Within DFT-r2SCAN, NiGe [C2/m] (+0.5% (001) biaxial strain) is found to have an atomic volume of 13.3 Å^3/atom. In experiments on unstrained NiGe (Pnma), the volume is 13.40 Å³/atom (diffraction).
Within DFT-HSE06, MgSiO3 post-perovskite [Cmcm] (at 3 GPa) is found to have an atomic volume of 8.0 Å^3/atom. Experiment gives MgSiO3 (Pbca) at ambient pressure a volume of 10.39 Å³/atom (diffraction).
Within DFT-r2SCAN, AlB2N2P [P3m1] (4 GPa) is found to have an atomic volume of 9.3 Å^3/atom.
BiYC3N6 [Cm] was studied in BLYP, where its atomic volume equals 14.3 Å^3/atom.